First-principles data

1. DyNi2Ge2 (space group I4/mmm, tetragonal), (103) face: RPBE (remark: on (103), nearest to Ge and Ni) barrier to splitting adsorbed N2 in RPBE 2.55 eV, barrier to splitting gaseous N2 in RPBE 2.36 eV, transition-state energy for splitting N2 in RPBE 2.36 eV
2. CsSr2Pb3F11 (space group Cm): r2SCAN meta-GGA density 5.88 g/cm³, energy above competing phases 40 meV/atom, cohesive energy 4.47 eV/atom
3. gamma-MgH2 (space group Pbcn): DFT (PBEsol) net moment 0.0 μB per atom
4. CoAlO<sub>3</sub> (space group R-3, no. 148): r2SCAN meta-GGA energy of formation -2.3 eV per atom
5. Ge-doped GaAs (1×10¹⁷ cm⁻³) under +0.45% strain: VASP (PBEsol) binding energy 22.3 meV, rms radius 4.24 nm, freeze-out temperature 126 K
6. HoNiBi2 (space group P4/nmm): r2SCAN meta-GGA density 11.23 g/cm³, energy above competing phases 92 meV/atom, states at Fermi level 0.55 per eV per atom
7. Pd<sub>4</sub>Se (space group Cmcm, no. 63), (010) slab: learned potential, on a structure that it relaxed and DFT didn't adsorption energy of O by a learned potential, which relaxed the structure 2.55 eV, adsorption energy of OOH by a learned potential, which relaxed the structure 5.15 eV, adsorption energy of O less that of OOH by a learned potential, which relaxed the structure -2.59 eV
8. 4H-SiC, doped with 10^16.7 cm⁻³ Al and 10^20 cm⁻³ Sn, grown at 2175 °C with anion share 0.5 and 10^−1 bar of hydrogen: VASP (PBEsol) (remark: hydrogen from H2 or its compound with the anion, whichever gives it the lower chemical potential; in holes, at the solubility limit) log10 of the doping limit per cm³ 20.61
9. pyrite-type NiAs2 (space group Pa-3): r2SCAN meta-GGA volume 16 Å³ per atom [measured: volume 16.01 Å³/atom (diffraction)]
10. ZnInGaO4 (space group R3m): r2SCAN meta-GGA computed least direct gap 1.77 eV [measured: ZnInGaO4 (R-3m): band gap 3.5 eV (single crystal)]
11. AgNbO(SeO<sub>3</sub>)<sub>2</sub> (space group Cmcm, no. 63), (100) slab: r²SCAN+rVV10 semilocal electron affinity 3.20 eV, semilocal ionisation energy 5.20 eV
12. NaAcSiSe<sub>4</sub> (space group Ama2, no. 40): r2SCAN meta-GGA volume 28 Å³ per atom
13. PbHfO<sub>3</sub> (space group R3c, no. 161): r2SCAN meta-GGA net moment 0.0 μB per atom
14. LaAuSi (space group P-6m2, no. 187): r²SCAN+rVV10 volume 23 Å³ per atom
15. GaAlSiO<sub>5</sub> (space group P-1, no. 2): evGW0 computed band gap 8.1 eV
16. Rh/Si(2 ML)/GaP(110): our DFT code (PBE) electron barrier 1.61 eV, log10 of the density of mid-gap states 13.60 per eV and cm², work of separation 2.53 J/m²
17. NaLiH<sub>2</sub> (space group R-3m, no. 166): r²SCAN+U ΔSCF Stokes shift of Eu²⁺ 0.38 eV, depth of Eu²⁺'s 5d level below the conduction band 2.35 eV
18. Cs2LiLuCl6 (space group Fm-3m): r2SCAN meta-GGA volume 28 Å³ per atom
19. GeO2, doped with 10^18.5 cm⁻³ Ga, grown at 1300 °C with anion share 1 and 10^−3 bar of hydrogen, annealed at 1025 °C: VASP (PBEsol with hybrid band edges) (remark: hydrogen from H2 or its compound with the anion, whichever gives it the lower chemical potential) acceptor level 0.178 eV
20. ScVO<sub>4</sub> (space group Cmcm, no. 63): r²SCAN+rVV10 volume 13 Å³ per atom [measured: ScVO4 (I41/amd): volume 11.79 Å³/atom (296 K, diffraction)]
21. C15 SrRh<sub>2</sub>: DFT (PBE) energy of formation -0.2 eV per atom
22. PbZnVO<sub>4</sub>(OH) (space group Pnma, no. 62): HSE06 hybrid DFT computed band gap 4.1 eV
23. NbRh (space group Pmma), (100) surface: DFT (PBE) work function 4.5 eV
24. TiC/2.1 nm HfO<sub>2</sub>/0.5 nm SiO<sub>2</sub> gate stack with 1 Al in the cap plane, 3 vacancies in the oxygen plane, 4 vacancies in the contact plane, and 2 N and 2 O in the second plane: our DFT code (PBE) threshold voltage 0.0664 V, log10 of the gate leakage -3.01 A/cm², channel charge 11.3 10¹²/cm², effective work function 4.27 eV, work of separation 9.62 J/m²